Crystal & Space group & System & Method & Remark & Result & experimental value \\
\hline
Ga$_{5}$P$_{3}$As$_{2}$ & R3m, No. 160 & under uniaxial strain of +1% in the [0001] direction, other dimensions fixed & PBEsol & - & mean NN distance 2.387 angstrom; distance from phosphorus to the closest atom in its first coordination shell 2.368 angstrom; longest P–X distance (X = first-shell neighbor) 2.385 angstrom & - \\
In2AsSb & P-4m2 & at 3 GPa & SevenNet-l3i5 (machine-learned potential) & - & lowest Γ-point phonon frequency excluding acoustic modes (imaginary reported as negative) 26.68 cm⁻¹ & - \\
Zn$_{3}$PbSn$_{2}$P$_{6}$ & P$\bar{4}$m2, No. 115 & -1.2% (100) biaxial strain & PBE & doubtful: the gap is so narrow that the bands may be crossed or inverted & theoretical minimum vertical band gap 0.104 eV & - \\
FeNi2Ge & P4/mmm & -2% biaxial strain in the (001) plane & PBEsol & not the ground state & atomic volume 10.9 Å³/atom & - \\
NaCuB$_{2}$Te$_{4}$ & I422, No. 97 & at 4 gigapascals & PET-MAD-S 1.6 (machine-learned potential) & - & atomic volume 20.5 Å³/atom & - \\
CoFe & R-3m & - & PBE+rVV10L & - & net spin moment 2.09 μB/atom & CoFe (Pm-3m): saturation moment per atom = 2.5 μB (0 K) \\
rhombohedral KNbO$_{3}$ & - & initialized in the R3c phase & HSE06+D3(BJ) & - & theoretical energy band gap 3.53 eV & - \\
TiTaMo$_{4}$ & P2/m, No. 10 & +0.75% (001) biaxial strain & LAK & - & density of states within about 0.2 eV of the Fermi energy 0.786 states/eV per atom & - \\
monoclinic InGaO3 & C2/m & - & PBEsol & - & m$_{e}$* 0.21 m0 & - \\
CuBS$_{2}$ & Amm2, No. 38 & - & rev-vdW-DF2 & - & theoretical energy band gap 0.00 eV & CuBS2 (I-42d): band gap = 3.61 eV (powder, UV-Vis diffuse reflectance) \\
In$_{2}$AlGaP$_{3}$As & Pmm2, No. 25 & at 2 gigapascals & r²SCAN & - & lowest Γ-point phonon frequency excluding acoustic modes (imaginary reported as negative) 66.92 cm⁻¹; ε$_{∞}$ (isotropic average) 9.204; direction-averaged n(0) 3.034 & - \\
InSb & Pa$\bar{3}$, No. 205 & - & revPBE & - & density of states within about 0.4 eV of the Fermi energy 0.195 states/eV per atom & - \\
FeYAsS & P4/nmm, No. 129 & in the ferromagnetic phase & HSE06 & - & theoretical energy band gap 0.00 eV & - \\
GaAl$_{6}$N$_{7}$ & R3m, No. 160 & - & PBE+D3 & - & theoretical minimum vertical band gap 3.275 eV & - \\
CoPtSi$_{2}$ & Pmc2$_{1}$, No. 26 & - & PBEsol & - & atomic volume 13.1 Å³/atom & - \\
Co$_{4}$Ni$_{3}$Cu & Pmmm, No. 47 & - & LDA & - & a 3.400 angstrom; b-axis lattice constant 3.512 angstrom; unit cell dimension c 6.804 angstrom; mass density 9.717 g/cm^3; mean NN distance 2.397 angstrom; distance from copper to the closest atom in its first coordination shell 2.426 angstrom & - \\
YGaN$_{2}$ & R$\bar{3}$m, No. 166 & - & PBE0@PBE & - & theoretical energy band gap 3.36 eV & - \\
MoWS6 & P4mm & - & PBE & doubtful & density of states within about 0.2 eV of the Fermi energy 0.255 states/eV per atom & - \\
CePdSn & F-43m & - & HSE06 & - & theoretical energy band gap 0.65 eV & - \\
Co$_{2}$Si & P6$_{3}$/mmc, No. 194 & at 6 gigapascals & PET-MAD-S 1.6 (machine-learned potential) & - & atomic volume 10.1 Å³/atom & Co2Si (Pnma) at ambient pressure: volume = 10.89 Å³/atom (diffraction) \\
Cu$_{2}$InAlO$_{4}$ & P$\bar{3}$m1, No. 164 & +1.5% (10$\bar{1}$0) biaxial strain & PBEsol & - & unit cell dimension c 11.69 angstrom; mass density 5.821 g/cm^3; mean NN distance 1.906 angstrom; distance from copper to the closest atom in its first coordination shell 1.856 angstrom; longest Cu–X distance (X = first-shell neighbor) 1.865 angstrom & - \\
AgAl & R$\bar{3}$m, No. 166 & - & PBE & - & density of states within about 0.2 eV of the Fermi energy 0.346 states/eV per atom & - \\
NbO2 & I4/mmm & - & PBEsol & - & atomic volume 13.3 Å³/atom & NbO2 (I41/a): volume = 11.69 Å³/atom (diffraction) \\
Pt4SeS7 & - & sheet, +1% biaxial strain in its plane & HSE06@PBE & doubtful & IP 6.88 eV & - \\
In$_{4}$Al$_{2}$As$_{5}$Sb & Cm, No. 8 & -1% (100) biaxial strain & r²SCAN & - & elastic strain energy 2.103 meV per atom; mean in-plane stress σ$_{∥}$ (positive = tensile) -1.226 GPa & - \\
Ti$_{7}$C$_{3}$N$_{4}$ & I4mm, No. 107 & - & PBEsol & - & a 2.999 angstrom; unit cell dimension c 29.74 angstrom; mass density 5.304 g/cm^3; mean NN distance 2.110 angstrom; distance from nitrogen to the closest atom in its first coordination shell 2.093 angstrom; longest N–X distance (X = first-shell neighbor) 2.143 angstrom & - \\
Pb$_{2}$SiGe$_{3}$ & P3m1, No. 156 & - & PET-OMat-S (machine-learned potential) & - & C$_{44}$ 21.10 GPa; Poisson's ratio (Hill) 0.273; longitudinal wave velocity of the polycrystalline aggregate 3.447 km/s; isotropic aggregate V$_{S}$ 1.927 km/s; θ$_{D}$ from elastic constants 206.9 K & - \\
Sn2Ge2SeTe3 & Cm & +0.8% uniaxial strain along [001] & r²SCAN & - & theoretical minimum vertical band gap 0.570 eV & - \\
HfSn$_{3}$O$_{8}$ & Amm2, No. 38 & - & PBEsol & - & theoretical energy band gap 1.63 eV & - \\
wurtzite InN & - & biaxially strained by +1% in the (11$\bar{2}$0) plane, cell otherwise fixed & PBEsol & without LO-TO splitting & highest Γ-point phonon frequency 546 cm⁻¹ & InN (F-43m): highest zone-centre phonon = 457 cm⁻¹ (film, Raman scattering) \\
TiVC$_{2}$ & R$\bar{3}$m, No. 166 & - & PBE & - & density of states within about 0.2 eV of the Fermi energy 0.407 states/eV per atom; average band velocity magnitude at E$_{F}$ 4.178 10⁵ m/s & - \\
Cd$_{2}$SSe & R3m, No. 160 & biaxially strained by +3% in the (0001) plane, cell otherwise fixed & HSE06@PBE & - & theoretical minimum vertical band gap 1.446 eV & - \\